Compound & Space group & Case & Functional & Remark & Result & experiment \\
\hline
W₄FeNiB₄ & C2/m & - & MACE-MPA-0 (machine-learned potential) & - & bulk modulus 369 GPa & - \\
HfO2 & Pca21 & - & SevenNet-l3i5 (machine-learned potential) & - & volume 11 Å³ per atom & HfO2 (P21/c): volume = 11.53 Å³/atom (diffraction) \\
W₂Mo₂S₇Se & Pm & - & rev-vdW-DF2 & - & electron effective mass 0.62 electron masses & - \\
Ba2PbZr3O9 & P4/mmm & - & GGA-PBE & doubtful & mean distance to the nearest neighbour 2.273 Å; lattice constant c 12.62 Å; mean distance from the Zr site to its 6 nearest neighbours 2.104 Å & - \\
ordered Ta₀.₂₅Nb₀.₇₅Bi & Pmm2 & - & PET-OMAD-S (machine-learned potential) & - & lowest optical phonon at the zone centre (negative if imaginary) 35.75 cm⁻¹ & - \\
PbCaSn₂O₆ & P4/mmm & - & HSE06@PBE & - & calculated band gap 2.9 eV & - \\
MgCu2-type SrAl₂ & - & - & RPBE & - & volume 24 Å³ per atom & - \\
HfSSe & - & sheet, +1.6% biaxial strain in its plane & r²SCAN & - & electron affinity 5.0 eV & - \\